{"formula": "YCrO3", "sg": "Pnma", "xc": "PBE+U", "net magnetic moment μ [μ_B/atom]": 0.00}
{"formula": "Nb₂Se₂STe", "case": "2D slab, on the lattice of Mo2Se2STe", "xc": "PBE", "density of states within about 0.2 eV of the Fermi energy [states/eV per atom]": 0.843}
{"formula": "ZrGeO₄", "sg": "Cmmm", "case": "at 4.5 GPa", "xc": "PBEsol", "lowest ω_opt(Γ) (< 0 if imaginary) [cm^-1]": 104.2, "mean electronic dielectric constant ε∞": 4.880}
{"formula": "TiMoRu₃Co₃", "sg": "P4mm", "case": "at 4 GPa", "xc": "r²SCAN", "volume per atom [Å³/atom]": 12.5}
{"formula": "ScInN₂", "sg": "P3m1", "xc": "LDA", "Voigt–Reuss–Hill shear modulus [GPa]": 47.55, "Young's modulus (Voigt–Reuss–Hill average) [GPa]": 128.8, "elastic tensor component C11 [GPa]": 238.4, "elastic tensor component C12 [GPa]": 135.5, "elastic tensor component C13 [GPa]": 116.1}
{"formula": "Ge3Si", "sg": "P-3m1", "case": "+2% biaxial strain in the (11-20) plane", "xc": "GFN1-xTB (tight binding)", "volume per atom [Å³/atom]": 24.4}
{"formula": "AlCu", "sg": "R3̄m", "xc": "PBE", "density of states within about 0.2 eV of the Fermi energy [states/eV per atom]": 0.331, "avg. Fermi velocity vF [10⁵ m/s]": 9.418}
{"formula": "BaTi₂SnO₆", "sg": "P4/mmm", "xc": "MACE-MPA-0+D3(BJ) (machine-learned potential)", "lowest ω_opt(Γ) (< 0 if imaginary) [cm^-1]": -171.1}
{"formula": "LaCrGe₃", "sg": "P6₃/mmc", "case": "+3% biaxial strain in the (10-10) plane, other dimensions held", "xc": "LDA", "net magnetic moment μ [μ_B/atom]": 0.25, "experiment": "unstrained LaCrGe3 (hexagonal, P63/mmc): saturation moment per atom 0.25 μB"}
{"formula": "Si₂GeO₆", "sg": "C2", "xc": "mBJ", "electron band mass [m_e]": 0.65}
{"formula": "rhombohedral NaAsF₆", "sg": "R3̄", "xc": "PBEsol", "formation energy [eV per atom]": -2.40}
{"formula": "GeHf₃O₈", "sg": "P3", "xc": "RPBE", "formation energy [eV per atom]": -2.77}